First-principles data

Cd2Zn2Se2TeS (P31m, No. 157); PET-MAD-S 1.6+D3(BJ) (machine-learned potential); atomic volume: 25.8 A^3/atom
Sr2PbSnO6 (C2/m), +3% biaxial strain in the (001) plane; CHGNet 0.3.0+D3(BJ) (machine-learned potential); total energy per atom referenced to zero strain: 11.73 meV atom⁻¹; average of the two in-plane principal stresses (tension taken as positive): 4.260 GPa
rubidium chloride (Pm-3m, No. 221), +0.5% biaxial strain in the (110) plane; GW (G0W0@LDA); computed direct band gap: 7.800 eV [observed: unstrained RbCl (Fm-3m): band gap = 8.3 eV]
InBNP (P3m1, No. 156); PBE0; computed direct band gap: 1.406 eV
cubic strontium difluoride (Fm-3m, No. 225), +1.6% biaxial strain in the (110) plane; PBE+D3(BJ); atomic volume: 16.5 A^3/atom [observed: unstrained SrF2 (Fm-3m): volume = 16.26 Å³/atom (diffraction)]
indium beryllium nitride (InBeN) (Cmce, No. 64); PET-MAD-S 1.6 (machine-learned potential); bulk elastic modulus: 68 GPa
V2ZrSnH2 (Pmm2); PBEsol; ΔHf: -0.19 eV/atom
AgIn intermetallic (P-6m2, No. 187), +4.5% biaxial strain in the (0001) plane, other dimensions held; PBEsol; frequency of the lowest Γ-point optical mode (negative values denote imaginary frequencies): 65.69 1/cm
cobalt nickel silicide (CoNi2Si6) (I4/mmm, No. 139), -1% biaxial strain in the (110) plane; PBE; (110) out-of-plane strain: 1.129 %
In2GaN3 (P3m1), +3% shear strain between [1-100] and [0001]; PBE0@PBE; computed direct band gap: 1.708 eV
fcc Ir (Fm-3m); LDA; density of states within about 0.2 eV of the Fermi energy: 0.862 states/eV per atom; ⟨vF⟩: 8.283 10⁵ m/s; Voigt–Reuss–Hill shear modulus: 238.5 GPa; Young's modulus (Voigt–Reuss–Hill average): 595.1 GPa; stiffness matrix element C11: 621.3 GPa; stiffness matrix element C12: 278.6 GPa [observed: shear modulus = 210 GPa (fcc, 293 K), Young's modulus = 530 GPa, C11 = 580 GPa (single crystal, 300 K), C12 = 242 GPa (single crystal, 300 K)]
D03 triiron aluminide, at 5 GPa; r2SCAN (remark: doubtful); frequency of the lowest Γ-point optical mode (negative values denote imaginary frequencies): 195.0 1/cm
BaHg2Si2Se7 (Pc, No. 7), +3% biaxial strain in the (001) plane; HSE06@PBE; computed direct band gap: 1.887 eV
rocksalt carborundum; PET-MAD-S 1.6 (machine-learned potential); atomic volume: 8.2 A^3/atom [observed: SiC (R3m): volume = 10.33 Å³/atom (diffraction)]
emplectite (CuBiS2); MACE-MPA-0 (machine-learned potential) (remark: doubtful: it includes the strain energy of another functional's geometry); ΔHf: -0.28 eV/atom [observed: formation enthalpy = -138.2 kJ/mol (298 K, EMF)]
yttrium scandium nitride (YSc5N6) (P-3m1, No. 164), -2.4% biaxial strain in the (0001) plane; PET-OMAD-S (machine-learned potential); atomic volume: 11.2 A^3/atom
lithium zirconium sulfide (LiZr2S4) (C2/m, No. 12), -1.2% biaxial strain in the (100) plane; vdW-DF-cx; computed bandgap energy: 0.00 eV
niobium molybdenum sulfide (NbMoS4), 2D sheet; PBE; density of states within about 0.2 eV of the Fermi energy: 0.365 states/eV per atom
DyGdPt intermetallic (Pnma, No. 62); PBE+U; ΔHf: -0.88 eV/atom
Cd2Zn4S3Te3 (Cm, No. 8), +3% biaxial strain in the (001) plane, other dimensions held; MACE-MPA-0 (machine-learned potential); total energy per atom referenced to zero strain: 14.16 meV atom⁻¹; average of the two in-plane principal stresses (tension taken as positive): 2.653 GPa
barium strontium zirconium oxide (BaSrZr2O6) (P4/mmm, No. 123), at 8 GPa; PBE; lattice parameter a: 4.139 Å; lattice parameter c: 8.276 Å; ρ: 5.896 g cm⁻³; mean nearest-neighbour distance: 2.231 Å; smallest first-neighbour distance of zirconium: 2.042 Å; maximum first-shell bond length around zirconium: 2.096 Å
bismuth niobium telluride (BiNbTe4) (P2_1/m, No. 11), at 2 GPa; PBE+D3(BJ); density of states within about 0.4 eV of the Fermi energy: 0.575 states/eV per atom
indium aluminum nitride (InAl5N6) (Cm, No. 8), +2.4% biaxial strain in the (100) plane, other dimensions held; CHGNet 0.3.0 (machine-learned potential); total energy per atom referenced to zero strain: 14.82 meV atom⁻¹; average of the two in-plane principal stresses (tension taken as positive): 8.269 GPa
PdNiAg2 intermetallic (Pmmm, No. 47), spins alternating (010) planes; PBEsol; computed bandgap energy: 0.00 eV
La2FeNiGa4 (Amm2); PBE; maximum first-shell bond length around gallium: 2.593 Å
W2S3Se (P3m1, No. 156); PBE+D3(BJ); ΔHf: -0.85 eV/atom
lead aluminum niobium oxide (Pb2AlNbO6) (P4/mmm, No. 123); HSE06@PBE; computed bandgap energy: 2.45 eV
Pb8S2Se3Te3 (Pmm2, No. 25); PBE (remark: doubtful); electron band mass: 1.00 m_0
YFO (P6_3/mmc, No. 194); HSE06 (remark: not the ground state); largest on-site spin moment: 4.221 μB
HgTe (F-43m), at 3 GPa; PBE+D3; atomic volume: 33.5 A^3/atom [observed: HgTe (F-43m) at ambient pressure: volume = 33.50 Å³/atom (diffraction)]
CdHgTe2 (P4/mmm); PBEsol; ΔHf: -0.16 eV/atom
zincblende indium monophosphide (F-43m, No. 216), -2.25% uniaxial strain along [110]; PBEsol; atomic volume: 25.1 A^3/atom [observed: unstrained InP (F-43m): volume = 25.27 Å³/atom (diffraction)]